PET-OMAD-S (machine-learned potential) predicts that monoclinic GeSiN₂O (#9) ((100)-plane biaxial strain: +1%) has an elastic strain energy of 2.176 meV/atom and an average in-plane stress (σxx + σyy)/2 (tensile > 0) of 2.556 GPa.
DFT-PBEsol gives monoclinic TaW₂Mo (#10) a V/N of 16.0 A^3/atom.
DFT-PBEsol predicts that monoclinic In₃NP₂ (#6) ((001)-plane biaxial strain: -1.6%) has a V/N of 21.1 A^3/atom.
PW91 predicts that cubic PtFe (#221) (P = 7.5 GPa) has a density of electronic states g(E) within roughly 0.2 eV on either side of the Fermi level of 1.281 states/eV per atom, a degree of spin polarisation around EF of -80.66 % and a max. atomic spin moment ms of 2.970 μ_B. In experiments on PtFe (CuAuI type, P4/mmm) at ambient pressure, the ordered moment is 2.8 μB (for Fe, 300 K, ordered, moment parallel to c, neutron diffraction).
EAM (force field) predicts that orthorhombic Pt₂NiAg₂Cu₇ (#47) has a V/N of 12.9 A^3/atom.
HSEsol gives monoclinic In₆P₅As (#8) a theoretical E_gap of 1.07 eV.
DFT-r2SCAN gives monoclinic Ge₃Si₅ (#8) (under biaxial strain of +3% in the (100) plane, other dimensions fixed) a theoretical lowest direct band-gap energy E_dir of 0.650 eV.
DFT (LDA) gives PdCo2Si3 (P4mm) a heat of formation of -0.52 eV/atom.
DFT (LDA) predicts that wurtzite BP ((0001)-plane biaxial strain: -1%) has a wavenumber of the lowest-lying optical phonon at the Brillouin zone centre (negative if imaginary) of 219.1 cm-1.
PBE+D3(BJ) gives rhombohedral CsO₃Cl (#160) a V/N of 20.6 A^3/atom. In experiments on it, the volume is 19.67 Å³/atom (298 K, diffraction).
DFT-PBE predicts that tetragonal Pb₄SSe₃ (#123) (-4.5% axial strain along [001] at fixed cross-section) (remark: without LO-TO splitting) has a highest-frequency Γ mode without LO–TO splitting of 211 cm-1.
DFT-r2SCAN predicts that Sc4In3AlN8 (Pm) has an effective mass of electrons of 0.46 mₑ.
CHGNet 0.3.0 (machine-learned potential) predicts that monoclinic La₂ScLuO₆ (#6) (+1% strain applied along the [001] axis) has an elastic strain energy of 0.458 meV/atom and a uniaxial stress (tension positive) of 1.007 GPa.
PET-OMat-S (machine-learned potential) predicts that MgGeN2 (P3m1) has a V/N of 12.3 A^3/atom.
DFT-PBE predicts that tetragonal LaAlO₃ (#140) has a heat of formation of -3.28 eV/atom. In experiments on La2Al2O6 (R-3c), the formation enthalpy is -3588 kJ/mol (298 K).
DFT-PBE gives rhombohedral LaFeAl₂O₆ (#155) (in the LaLuAl₂O₆ lattice) a net magnetization of 0.50 μB per atom.
DFT-PBE gives trigonal ZnHgS₂ (#156) (in the CdHgS₂ lattice) a K0 of 30 GPa.
PET-MAD-S 1.6 (machine-learned potential) predicts that rhombohedral In₂Ga₃PSb₄ (#160) has a wavenumber of the lowest-lying optical phonon at the Brillouin zone centre (negative if imaginary) of 29.31 cm-1.
PBEsol+D3(BJ) gives monoclinic InGaAlP₃ (#8) (P = 1 GPa) a theoretical lowest direct band-gap energy E_dir of 1.607 eV.
PBE+D3(BJ) gives tetragonal CdHgBr₄ (#115) ((001)-plane biaxial strain: -0.75%) a perpendicular strain ε⊥ along the (001) normal of 1.213 %.
DFT-PBE predicts that MgZnO2 (Pm) has an a of 5.232 Å, a b-axis length of 3.302 Å, a c lattice constant of 11.37 Å, a mass density of 4.114 g/cm^3, an avg. NN distance rNN of 1.991 Å and a β angle of the conventional unit cell of 90.00 degrees.
revPBE gives tetragonal HfZr₃S₈ (#121) (P = 1.5 GPa) an effective mass of electrons of 0.25 mₑ.
DFT-PBE gives CuAl3 (Pm-3m) a density of electronic states g(E) within roughly 0.2 eV on either side of the Fermi level of 0.354 states/eV per atom, an average Fermi velocity of 12.86 10⁵ m/s, an intraband plasma frequency ωp (isotropic average) of 10.51 eV and a bulk resistivity × MFP, directional mean of 6.138 10⁻¹⁶ Ω m².
DFT-PBE predicts that WMoO4 (P2/c) has a V/N of 11.1 A^3/atom.